First-principles data

formula, symmetry, system, theory, remark, result, expt.
Hf3S4Se2, Cm, "(010) in-plane biaxial strain of +1%, no out-of-plane cell relaxation", PBE+D3(BJ), -, average distance from each atom to its closest neighbor 2.563 Å; minimum distance from S to its nearest neighbors 2.532 Å; longest S–X distance (X = first-shell neighbor) 2.553 Å, -
YGe2GaSe5, P3m1, -, rVV10, -, calculated density 5.192 g cm⁻³; average distance from each atom to its closest neighbor 2.757 Å; unit cell dimension a 4.020 Å; c-axis lattice parameter 15.97 Å; mean distance between the yttrium site and the 6 closest atoms 2.875 Å, -
MnFeCoPd, P4mm, -, LDA (VWN), -, calculated VBM–CBM gap 0.00 eV, -
GaAlSb2, Cm, "+2% biaxial strain in the (001) plane, other dimensions held", DFT (PBE), -, average distance from each atom to its closest neighbor 2.853 Å; minimum distance from Al to its nearest neighbors 2.837 Å; longest Al–X distance (X = first-shell neighbor) 2.898 Å, -
TlGaSSe, P-6m2, -, PET-OMAD-S+D3(BJ) (machine-learned potential), -, polycrystalline shear modulus in the Voigt-Reuss-Hill approximation 19.46 GPa; Hill-averaged Young's modulus 49.60 GPa; c11 77.77 GPa; c12 26.49 GPa; c13 16.41 GPa; c33 60.36 GPa, -
BaSrTi2O6, P4mm, -1.5% biaxial strain in the (001) plane, DFT (PBEsol), without LO-TO splitting, top zone-centre optical mode 760 cm-1, -
RbCdScN2, P-4m2, -, DFT-LDA, -, formation energy -0.60 eV per atom, -
Cu2CdSnTe4, I-42m, under 1.5 GPa, DFT (PBEsol), -, unit cell dimension a 6.143 Å; c-axis lattice parameter 12.17 Å; calculated density 6.282 g cm⁻³; average distance from each atom to its closest neighbor 2.594 Å; minimum distance from Te to its nearest neighbors 2.531 Å; longest Te–X distance (X = first-shell neighbor) 2.788 Å, "Cu2CdSnTe4 (I-42m) at ambient pressure: a = 6.198, c = 12.256 Å (powder); Cu2CdSnTe4 (stannite, I-42m) at ambient pressure: density 6.127 g/cm³ (300 K, X-ray)"
In2ClBr, -, "sheet, +1% biaxial strain in its plane", DFT (PBEsol), doubtful, CBM depth below vacuum 2.75 eV, -
EuIn2IrSn2, Cmcm, -, PBE+U, -, formation energy -0.42 eV per atom, -
GaBNAs, P-6m2, +2% [11-20] uniaxial strain, PET-OMAD-S+D3(BJ) (machine-learned potential), -, lowest q = 0 optical phonon frequency ν_opt (minus sign if imaginary) 36.86 cm-1, -
ordered In0.5Al0.5N, Cm, "(001) in-plane biaxial strain of +1.6%, no out-of-plane cell relaxation", DFT (PBEsol), without LO-TO splitting, top zone-centre optical mode 727 cm-1, -
Hf2PtS5Se, -, 2D form, BLYP, doubtful, ionization energy 5.74 eV, -
ScTe2Sb3Se, R3m, -1% biaxial strain parallel to (10-10), DFT (PBE), -, c-axis lattice parameter 39.12 Å; calculated density 6.051 g cm⁻³; average distance from each atom to its closest neighbor 2.939 Å; minimum distance from Sb to its nearest neighbors 2.853 Å; longest Sb–X distance (X = first-shell neighbor) 3.278 Å; out-of-plane strain normal to (10-10) 1.147 %, -
Ta3Si5, P4/mmm, -, PET-OMAD-S (machine-learned potential), -, formation energy -0.05 eV per atom, -
nitratine (NaNO3), R-3c, -, DFT-LDA, -, volume per atom 11.2 A^3/atom, volume 12.28 Å³/atom (diffraction)